Zn2NBr (space group No. 33), (100) slab, 9.3 Å thick / vdW-DF-cx / calculated smallest direct gap 1.765 eV [observed: bulk Zn2NBr (Pna21): band gap 3.28 eV]